{"compound": "LaSnAlTiO6", "space_group": "F-43m", "method": "PBEsol", "calculated band gap [eV]": 1.93}
{"compound": "Mn4InAlB4", "space_group": "Cmmm", "system": "no spin", "method": "PBEsol", "volume [Å³/atom]": 9.6}
{"compound": "tetragonal Al2NP", "space_group": "P-4m2", "method": "PBEsol", "remark": "doubtful", "density of states within about 0.2 eV of the Fermi level [states/eV per atom]": 0.099}
{"compound": "LiBGeO4", "space_group": "I-4", "system": "-2.4% biaxial strain in the (001) plane", "method": "r²SCAN+D3(BJ)", "mean electron mass [m_e]": 0.58}
{"compound": "tetragonal NbTiSr2O6", "space_group": "P4/mmm", "system": "under biaxial strain of -1.5% in the (001) plane", "method": "PBEsol", "density of states within about 0.2 eV of the Fermi level [states/eV per atom]": 0.202, "energy relative to the unstrained cell [meV/atom]": 7.401, "mean in-plane stress, positive in tension [GPa]": -6.693}
{"compound": "Sc4InGaN6", "space_group": "Cm", "method": "PBEsol", "remark": "doubtful", "hole mass (harmonic mean over directions) [m_e]": 0.656}
{"compound": "monoclinic MoSnZr2S8", "space_group": "P2/m", "method": "PBEsol", "remark": "doubtful: it includes the strain energy of another functional's geometry", "energy of formation [eV/atom]": -0.99}
{"compound": "tetragonal VHfCu2O4", "space_group": "P4/mmm", "method": "SevenNet-l3i5 (machine-learned potential)", "volume [Å³/atom]": 10.6}
{"compound": "SrPt3O6", "space_group": "Cmmm", "method": "PBEsol", "energy of formation [eV/atom]": -1.08}
{"compound": "trigonal ordered InSe0.25S0.75", "space_group": "P3m1", "method": "PBE+D3(BJ)", "volume [Å³/atom]": 27.0}
{"compound": "InAlP2", "space_group": "Pmn21", "method": "PBE", "mean electron mass [m_e]": 0.17}
{"compound": "orthorhombic ZrPbSc2O6", "space_group": "Pmn2_1", "method": "LDA", "remark": "doubtful: it includes the strain energy of another functional's geometry", "energy of formation [eV/atom]": -3.29}
{"compound": "cubic AlAgCoRu", "space_group": "F-43m", "method": "SevenNet-0 (machine-learned potential)", "remark": "without LO-TO splitting", "top optical phonon [cm-1]": 232}
{"compound": "monoclinic Mo2TiHfC4", "space_group": "C2/m", "system": "[010] axis strained uniaxially by -2%", "method": "PET-MAD-S 1.6 (machine-learned potential)", "volume [Å³/atom]": 10.7}
{"compound": "hexagonal Ta3C2Si", "space_group": "P6_3/mmc", "method": "r2SCAN", "volume [Å³/atom]": 12.8}
{"compound": "cubic lithium niobate", "space_group": "Pm-3m", "method": "r2SCAN", "density [g/cm³]": 4.042, "mean distance to the nearest neighbour [Å]": 2.128, "lattice constant a [Å]": 3.931, "mean distance from the Li site to its 12 nearest neighbours [Å]": 2.780, "experiment": "LiNbO3 (R3c): density 4.7 g/cm³ (single crystal, Li-deficient)"}
{"compound": "rhombohedral Au3Co3O8", "space_group": "R32", "method": "PET-OMat-S (machine-learned potential)", "shear modulus (Hill average) [GPa]": 26.70, "Young's modulus (Hill average) [GPa]": 74.35, "elastic constant C11 [GPa]": 146.4, "elastic constant C12 [GPa]": 85.38, "elastic constant C13 [GPa]": 106.1, "elastic constant C33 [GPa]": 155.8}
{"compound": "tetragonal ordered W0.5Mo0.5O3", "space_group": "P4/mmm", "system": "P4/mmm ordering, 67% unlike pairs", "method": "MACE-MPA-0 (machine-learned potential)", "energy relative to the Fm-3m order [meV/atom]": 1.294}
{"compound": "Sr2PbSnO6", "space_group": "Fm-3m", "method": "r2SCAN", "remark": "doubtful", "calculated band gap [eV]": 0.46}
{"compound": "trigonal ordered Sn0.25Si0.75", "space_group": "P-3m1", "system": "under biaxial strain of -1.5% in the (10-10) plane", "method": "RPBE", "lowest optical phonon at the zone centre (negative if imaginary) [cm⁻¹]": 45.26}
{"compound": "Ga2AlP3", "space_group": "P3m1", "system": "+2.4% biaxial strain in the (0001) plane, other dimensions held", "method": "PBEsol", "mean distance to the nearest neighbour [Å]": 2.380, "shortest distance from Ga to its first shell of neighbours [Å]": 2.373, "longest distance from Ga to its first shell of neighbours [Å]": 2.406}
{"compound": "orthorhombic potassium pentaselenide", "space_group": "P2_12_12_1", "method": "PBE", "density [g/cm³]": 3.402, "mean distance to the nearest neighbour [Å]": 2.664, "lattice constant a [Å]": 6.655, "lattice constant b [Å]": 6.866, "lattice constant c [Å]": 20.21, "mean distance from the K site to its first shell of neighbours [Å]": 3.658}
{"compound": "cubic lithium phosphide", "space_group": "Fm-3m", "method": "r²SCAN+D3(BJ)", "bulk modulus [GPa]": 49, "experiment": "Li3P (hexagonal Na3As-type, P63/mmc): bulk modulus 30 GPa (powder, 300 K, XRD pressure-volume data)"}
{"compound": "hexagonal lithium disulfide", "space_group": "P-62m", "method": "AM05", "volume [Å³/atom]": 17.1}